Simulation summary

With rSCAN, we obtain for a two-dimensional (2D) nanosheet of CrCl3 a net magnetization of 0.75 μB per atom. Calculations on PbSiGe2 (P3m1) (+0.8% biaxial strain in the (0001) plane) with PBE yield an out-of-plane strain ε⊥ for the (0001) orientation of -0.436 %. With PBEsol, we obtain for RbC8 (No. 191) (-3% isotropic strain within the (0001) plane) (remark: doubtful: it relaxed to a cell whose proportions differ from the given one's by over 8%) a density of states N(E) averaged over approximately EF ± 0.2 eV of 0.226 states/eV per atom, an energy relative to the unstrained structure of 53.93 meV/atom and a mean in-plane stress (negative in compression) of -22.89 GPa. With LDA, we obtain for Co3PdSi4 (R3) (on the lattice of Co3NiSi4) a density of states N(E) averaged over approximately EF ± 0.2 eV of 0.393 states/eV per atom. With PBE, we obtain for cubic K2PtBr6 (keeping the K2PtCl6 lattice) a lowest optical phonon frequency at Γ (imaginary shown as negative) of -33.93 cm⁻¹. Calculations on AlBN2 (No. 38) with optB88-vdW (remark: doubtful) yield an electron band mass of 0.51 m_0. With PBEsol, we obtain for Ge3Si (No. 115) a Hill shear modulus of 52.55 GPa, an E_Hill of 127.9 GPa, an elastic constant C11 of 153.1 GPa, an elastic constant C12 of 23.98 GPa and an elastic constant C13 of 49.43 GPa. With SevenNet-l3i5+D3(BJ) (machine-learned potential), we obtain for CdHgZn2S4 (No. 156) (biaxially strained by +2% in the (10-10) plane, cell otherwise fixed) a lowest optical phonon frequency at Γ (imaginary shown as negative) of 30.75 cm⁻¹. With SevenNet-0 (machine-learned potential), we obtain for Y2NiAlO6 (No. 148) (-2% isotropic strain within the (0001) plane) a volume per atom of 10.6 Å^3/atom. With PBE, we obtain for NiAs-type IrSn (P63/mmc) (+1.5% uniaxial strain along [1-100]) a volume per atom of 20.0 Å^3/atom. As measured, unstrained IrSn (P63/mmc) has a volume of 19.05 Å³/atom (diffraction). Calculations on InAlSb2 (No. 156) with PBEsol yield an E_f of -0.08 eV per atom. Calculations on Al4S3Se3 (No. 10) (+0.75% strain applied along the [100] axis) with PBEsol+D3(BJ) (remark: doubtful) yield an orientationally averaged effective hole mass (harmonic average) of 0.564 m_0. Calculations on a two-dimensional (2D) nanosheet of MgFeClBr3 (+4% in-plane uniaxial strain perpendicular to the shortest lattice vector) with r²SCAN yield an IP of 5.66 eV. With PBE, we obtain for GeZrO4 (No. 14) a shortest Zr nearest-neighbor distance of 2.084 Å. Calculations on Co7Pd3 (No. 156) (-1% strain applied along the [1-100] axis) with PBE yield an average strain perpendicular to the loading direction of 0.317 %. With PBEsol, we obtain for InAlPSb (P3m1) (on the lattice of InAlAsSb) (remark: without LO-TO splitting) an ω_max(Γ) of 378 cm⁻¹.